[HSE06] hexagonal GaInO3: atomic volume = 12 Å3/atom [experiment: volume = 11.42 Å³/atom (diffraction)]
[r2SCAN] Cl3RbSr (R-3): calculated energy band gap = 5.9 eV
[PBEsol] PZO (P21/m): atomic volume = 14 Å3/atom [experiment: PbZrO3 (Pbam): volume = 14.27 Å³/atom (100 K, diffraction)]
[GFN1-xTB (tight binding)] S8SnTi2Zr (P2) (remark: doubtful: it relaxed to a cell whose proportions differ from the given one's by over 8%; without LO-TO splitting): maximum zone-center phonon frequency (no LO-TO splitting) = 355 cm-1
[rVV10] TiW3S7Te (P3m1): formation energy = -0.8 eV/atom
[r2SCAN] Cd4Se3Te (Cm): lattice parameter a = 16.32 Å, unit-cell parameter b = 4.421 Å, c = 7.635 Å, D_calc = 5.552 g/cm^3, ⟨d_NN⟩ = 2.683 Å, conventional-cell β = 117.9 °
[r2SCAN+D3(BJ)] Mo2Re2S7Te (Pm): D_calc = 6.831 g/cm^3, ⟨d_NN⟩ = 2.412 Å, lattice parameter a = 5.537 Å, unit-cell parameter b = 3.181 Å, c = 12.65 Å, conventional-cell β = 90.36 °
[r2SCAN] Cr2MnPbSe6 (R3): net magnetic moment μ = 0.9 μB per atom
[PBEsol] AuPt5 (P4/mmm): atomic volume = 15 Å3/atom
[PBEsol] magnesium bromide (I-42d): m_e* = 0.36 m0
[r2SCAN+rVV10] Al3GaInSb5 (Cm), +1.6% biaxial (001) strain at constant perpendicular cell length: m_e* = 0.06 m0
[r2SCAN] Al3CoTi4 (Cm), -0.5% isotropic strain within the (001) plane: maximum distance from Al to its first-shell neighbors = 3.300 Å, ε_zz (z normal to the (001) plane) = 0.586 %
[PBEsol] Ni6PdSn4 (P3m1): atomic volume = 15 Å3/atom
[PBEsol] Ni3Si4 (C2/m): calculated energy band gap = 0.0 eV
[PBEsol] rosiaite-type nickel antimonate: D_calc = 6.492 g/cm^3, ⟨d_NN⟩ = 2.018 Å, lattice parameter a = 5.184 Å, c = 4.376 Å, mean Ni-site bond distance (CN = 6) = 2.111 Å [experiment: a = 5.076, c = 4.533 Å (powder XRD)]
[LDA] Co6NiRu (Pmm2) (remark: doubtful: it includes the strain energy of another functional's geometry): formation energy = 0.1 eV/atom
[r2SCAN+D3(BJ)] Ga2Sb2Se3Te3 (P2/m), shear strain of +3.6% between the [010] and [100] directions: N(E) within ~0.2 eV of E_F = 0.329 states/eV per atom, energy difference ΔE with respect to the unstrained lattice = 3.218 meV atom⁻¹, τ = 1.034 GPa
[r2SCAN] MnIrNiAl (Pmmm) (remark: doubtful: it relaxed to a cell whose proportions differ from the given one's by over 8%): bulk modulus = 198 GPa
[r2SCAN] CrCuFe2 (I4/mmm) (remark: doubtful): lowest optical phonon frequency at Γ (imaginary shown as negative) = 171.4 cm-1
[PBEsol] Cr2Mo4Nb3 (P-3m1): Hill shear modulus = 95.55 GPa, isotropic Young's modulus in the Voigt–Reuss–Hill (VRH) scheme = 252.9 GPa, elastic tensor component C11 = 363.0 GPa, elastic tensor component C12 = 166.3 GPa, elastic tensor component C13 = 187.7 GPa, elastic tensor component C33 = 337.5 GPa
[r2SCAN] BaP2Pd (Cmcm): D_calc = 5.970 g/cm^3, ⟨d_NN⟩ = 2.643 Å, lattice parameter a = 4.651 Å, unit-cell parameter b = 16.82 Å, c = 4.349 Å, avg. 1NN shell distance (P site) = 2.491 Å
[HSE06] AgAu (P21/m): calculated energy band gap = 0.0 eV
[r2SCAN] AlIn4P3Sb2 (Imm2), using the In4AlAs3Sb2 cell parameters: calculated direct gap E_g,dir = 0.158 eV
[HSEsol] Ca3CdZn2N2As2 (Pm): calculated direct gap E_g,dir = 0.678 eV, median energy of optical transitions = 4.090 eV
[r2SCAN] AgHg8 (I4/mmm), using the Au8Ag cell parameters: ⟨d_NN⟩ = 2.882 Å, mean Hg-site bond distance (CN = 12) = 2.919 Å
[OFR2] Co2HfS8Zr2 (C2/m), using the Mn2HfZr2S8 cell parameters: net magnetic moment μ = 0.2 μB per atom
[r2SCAN] 36H-silicon carbide, -1.5% isotropic strain within the (0001) plane: atomic volume = 10 Å3/atom [experiment: unstrained SiC (P3m1): volume = 10.33 Å³/atom (diffraction)]
[MS2] Mg2Mn2S3Se (Cm), uniaxially strained by +1% along [001]: net magnetic moment μ = 0.0 μB per atom
[r2SCAN] Mn3Fe3Ga2 (Pmmm): net magnetic moment μ = 2.0 μB per atom
[SevenNet-l3i5 (machine-learned potential)] AuCu8 (I4/mmm): bulk modulus = 152 GPa
[HSE06] Ge2HfZrO6 (Pm): lattice parameter a = 4.132 Å, unit-cell parameter b = 5.780 Å, c = 5.912 Å, D_calc = 6.011 g/cm^3, ⟨d_NN⟩ = 1.975 Å, conventional-cell β = 91.77 °
[DD-r2SCANH] silver tetracyanoborate (P-43m), uniaxially strained by +0.8% along [001]: calculated direct gap E_g,dir = 8.618 eV